{"compound": "TiTe2", "space_group": "P63mc", "system": "+3% biaxial strain in the (0001) plane", "method": "r²SCAN+D3(BJ)", "volume [Å³/atom]": 28.5, "observed": "unstrained TiTe2 (P-3m1): volume = 26.76 Å³/atom (diffraction)"}
{"compound": "copper germanium telluride", "space_group": "Imm2", "system": "+1% biaxial strain in the (010) plane", "method": "DFT (PBEsol)", "volume [Å³/atom]": 26.5}